Simulation summary

## Hg2CdBeTe4 (P-42m)
r2SCAN results
volume: 31.7 Å³/atom

## ZnCdBe2Se2S2 (C2)
r2SCAN results
volume: 19.6 Å³/atom

## Ti2PtS2Se4 (P3m1)
rVV10 results
volume: 21.6 Å³/atom

## ZnBeS2 (Cm)
r2SCAN results
volume: 16.8 Å³/atom

## IrNiHf2 (Fm-3m)
WC results
volume: 16.5 Å³/atom

## InAu2Ba (R-3m)
r2SCAN results
volume: 27.8 Å³/atom

## TaPt2Cu (I4/mmm)
LDA results
volume: 14.2 Å³/atom

## SiP (R-3m), +2% biaxial strain in the (0001) plane
rev-vdW-DF2 results
volume: 21.0 Å³/atom
measured: unstrained SiP (Cmc21): volume = 20.64 Å³/atom (293 K, diffraction)

## TaGe2 (Fddd)
r2SCAN+rVV10 results
volume: 16.0 Å³/atom
measured: TaGe2 (P6222): volume = 15.79 Å³/atom (diffraction)

## In4AlAs2Bi3 (Imm2)
SOGGA results
volume: 32.2 Å³/atom

## InAg2 (C2/c)
WC results
volume: 18.5 Å³/atom

## PdSb2 (Pnnm), +2.4% uniaxial strain along [010]
WC results
volume: 24.1 Å³/atom
measured: unstrained PdSb2 (Pa-3): volume = 22.45 Å³/atom (diffraction)

## Cu3Ge (Pm-3m)
PBEsol results
volume: 12.2 Å³/atom

## Pt2Au3 (R-3m)
EAM (force field) results
volume: 17.4 Å³/atom

## GaSc2N3 (P2/m)
optPBE-vdW results
volume: 11.1 Å³/atom

## Mg2STe (I-42d)
PBEsol+D3 results
volume: 27.2 Å³/atom

## Ni2Ge (P63/mmc), +0.5% biaxial strain in the (11-20) plane
PET-OMat-S (machine-learned potential) results
volume: 11.9 Å³/atom

## pyrochlore Lu2Ti2O7 (Fd-3m), at 1.5 GPa
r2SCAN+D3(BJ)+SOC results
volume: 11.2 Å³/atom

## MoP (P-6m2), +1.6% uniaxial strain along [1-100]
LDA results
volume: 14.1 Å³/atom
measured: unstrained MoP (P-6m2): volume = 14.35 Å³/atom (diffraction)

## MoMgN2 (P63/mmc)
SevenNet-0 (machine-learned potential) results
volume: 9.9 Å³/atom
measured: volume = 9.68 Å³/atom (298 K, diffraction)

## TaWRu3 (Cmcm)
HSE06 results
volume: 15.1 Å³/atom

## BaAu2O2 (I41/amd)
HSE06 results
volume: 19.4 Å³/atom

## Ga3Cu2 (P-3m1)
PBEsol results
volume: 14.9 Å³/atom

## CrVB2 (Amm2), at 2.5 GPa
GAM results
volume: 8.2 Å³/atom